- fluorite-type MgF2: HSE calculated band gap 8.64 eV [lab value: MgF2 (P42/mnm): band gap = 12.4 eV (reflectance)]